First-principles data

Calculations on sphalerite zinc telluride (+2.4% axial strain in the [110] direction) with PBEsol on HSE06 bands with spin–orbit coupling yield an electron mobility at 300 K (mean over directions) of 1207 cm²/(V s), an electron mobility at 300 K (along the stress) of 1217 cm²/(V s), an electron mobility at 300 K (across the stress, on average) of 1202 cm²/(V s), a hole mobility at 300 K (mean over directions) of 189.2 cm²/(V s), a hole mobility at 300 K (along the stress) of 112.2 cm²/(V s) and a hole mobility at 300 K (across the stress, on average) of 227.7 cm²/(V s). Experiment gives unstrained ZnTe (F-43m) an electron mobility of 340 cm²/(V s) (298 K) and a hole mobility of 100 cm²/(V s) (298 K).
Calculations on trigonal germanium(II) sulfide in #156 (+1% (0001) biaxial strain) with LDA (remark: doubtful: it relaxed to a cell whose proportions differ from the given one's by over 8%) yield a volume of 20.9 Å³ per atom. As measured, unstrained GeS (Pnma) has a volume of 20.48 Å³/atom (diffraction).
Calculations on trigonal Hf2 N4 Nb1 Ta1 in #156 with PBEsol yield a bulk modulus of 312 GPa.
Calculations on orthorhombic ruthenium monoaluminide in #38 with r2SCAN yield a density of states within about 0.2 eV of the Fermi level of 0.681 states/eV per atom.
Calculations on rhombohedral As1 Lu1 O1 Zn1 in #166 with MACE-MPA-0 (machine-learned potential) yield a bulk modulus of 102 GPa.
Calculations on tetragonal Co2 Si3 W1 in #115 with HSE06 yield a computed smallest direct gap of 0.911 eV, a hole mass (harmonic mean over directions) of 0.348 m_e, a shear modulus (Hill average) of 116.0 GPa, a Young's modulus (Hill average) of 296.9 GPa, an elastic constant C11 of 409.9 GPa and an elastic constant C12 of 108.2 GPa.
With N12, we obtain for orthorhombic Ba2 Cu3 S5 in #65 (+2% (001) biaxial strain) a density of states within about 0.2 eV of the Fermi level of 0.357 states/eV per atom, an energy relative to the unstrained cell of 8.088 meV/atom and a mean in-plane stress, positive in tension of 2.891 GPa.
Calculations on Sr2AuAg in P4/mmm with HISS yield an elastic Debye temperature of 162.9 K.